DFT results

Within r2SCAN, La2MoO6 [P31m] is found to have a computed band gap of 2.9 eV. In the lab, La2MoO6 (I-42m) shows a band gap of 3.65 eV (powder, absorption edge from reflection spectrum).
CeCu2In [Fm-3m] was studied in PBE, where its computed band gap equals 0.0 eV. When CeCu2In (Fm-3m) is measured, the band gap is 0 eV (cubic Heusler type, a metal, no gap).